Zn₂Mg₃S₃Se₂ in R3m
functional: GGA-PBEsol
orientationally averaged effective hole mass (harmonic average): 0.428 m0

Hf7Ir in I4/mmm
functional: GGA-PBEsol
volume per atom: 20.0 Å³/atom

V₃Ta₂HfC₃ in P3m1
functional: PET-OMat-S (machine-learned potential)
remark: without LO-TO splitting
highest Γ-point phonon frequency: 623 cm⁻¹

Ti3Pt3GeSi2 in Imm2
functional: GGA-PBEsol
orientationally averaged effective hole mass (harmonic average): 0.719 m0
Hill-averaged shear modulus G_H: 70.54 GPa
Hill-averaged Young's modulus: 186.6 GPa
Voigt-Reuss-Hill Poisson ratio ν_VRH: 0.323
longitudinal sound speed in the polycrystalline material: 5.351 km s⁻¹

BaMgSiSn₂ in I4̄m2, with the lattice vectors of BaMgGaSn₂
functional: SevenNet-0 (machine-learned potential)
lowest optical-branch frequency at the BZ center (negative for an imaginary mode): -33.58 cm⁻¹

Y2TeS in R3m
functional: GGA-PBEsol
volume per atom: 24.0 Å³/atom

Sc₂GeTe in P6₃/mmc, +1.2% strain applied along the [112̄0] axis
functional: HSE
calculated band gap E_g: 0.00 eV

ZnNb₂ in I4/mmm
functional: r²SCAN
heat of formation: 0.02 eV atom⁻¹

tetragonal FeSi₂, (001) biaxial strain, ε = -1.6%
functional: MS2
density of states within about 0.2 eV of the Fermi energy: 0.362 states/eV per atom
mean magnitude of the group velocity on the Fermi surface: 2.849 10⁵ m/s
ΔE vs. the undeformed cell: 8.764 meV per atom
direction-averaged in-plane stress σ_ip (positive for tension): -7.343 GPa

Al₂PSb in R3m, (0001) biaxial strain, ε = +2.4%
functional: LAK
volume per atom: 26.4 Å³/atom

TlAgCs₂Cl₄F₂ in I4/mmm
functional: GGA-PBEsol
remark: doubtful: the cell and its end members may not have kept one structure
energy of mixing ΔE_mix (reference states: Cs₂AgTlF₆ and Cs₂AgTlCl₆, both in space group Fm3̄m): 21.95 meV per atom

BAl₃N₃Sb in P3m1
functional: r²SCAN+rVV10
calculated band gap E_g: 0.00 eV

Be2STe in I-42d, +1.2% biaxial strain in the (001) plane
functional: GGA-PBEsol
ΔE vs. the undeformed cell: 2.044 meV per atom
direction-averaged in-plane stress σ_ip (positive for tension): 1.514 GPa

CuSrSeF in P4/nmm, -2% strain applied along the [110] axis
functional: WC
calculated E_g (direct): 1.083 eV
measured: CuSrSeF (P4/nmm): band gap = 2.8 eV (film, UV-vis-NIR optical transmission)

TiGeO4 in Cmmm
functional: r²SCAN
remark: without LO-TO splitting
highest Γ-point phonon frequency: 826 cm⁻¹

Cd₅SeTe₄ in I4̄
functional: PET-OMAD-S (machine-learned potential)
volume per atom: 32.9 Å³/atom